Calculated properties

When fergusonite yttrium orthoniobate (space group C2/c, No. 15) is calculated with LDA, the theoretical band gap is 3.62 eV. Experimentally, it has a band gap of 4.56 eV (monoclinic fergusonite, powder, 300 K, diffuse reflectance). We ran LDA on Sb<sub>2</sub>STe<sub>2</sub> (space group R3m, No. 160) and found that its theoretical band gap is 0.43 eV.